DFT results

Q: What does r2SCAN+U+rVV10 give for MnBr2 (space group P-3m1, No. 164)?
A: The mean atomic volume is 26.6 A^3/atom.

Experiment gives Ca2Fe2O5 (Pnma) a volume of 12.40 Å³/atom (diffraction).
Task: estimate the r2SCAN+U result for Ca2Fe2O5 (space group Pnma, No. 62).
Answer: mean atomic volume 12.4 A^3/atom